{"formula": "In2Cu6N", "sg": "Fm-3m, No. 225", "xc": "r²SCAN", "volume [Å³/atom]": 13.2}
{"formula": "Al4TiY", "sg": "F-43m, No. 216", "xc": "r²SCAN", "volume [Å³/atom]": 18.1}
{"formula": "Te2PtS6", "sg": "C2/m", "xc": "PET-OMat-S+D3(BJ) (machine-learned potential)", "volume [Å³/atom]": 22.7}
{"formula": "SrRbCO3F", "sg": "P-6m2, No. 187", "case": "(10-10) in-plane biaxial strain of +1%", "observed": "unstrained SrRbCO3F (P-6m2): volume = 16.65 Å³/atom (293 K, diffraction)", "xc": "r²SCAN", "volume [Å³/atom]": 16.8}
{"formula": "barium acetylide (BaC2)", "sg": "C2/c, No. 15", "xc": "PBEsol", "volume [Å³/atom]": 22.5}
{"formula": "Ti2V2C3N", "sg": "Cmmm", "xc": "r²SCAN", "volume [Å³/atom]": 9.4}
{"formula": "Mg2Ge2PSb3", "sg": "C2", "xc": "PBEsol+D3(BJ)", "volume [Å³/atom]": 28.1}
{"formula": "NiPdBr6", "sg": "R-3, No. 148", "xc": "r²SCAN", "remark": "not the ground state", "volume [Å³/atom]": 24.9}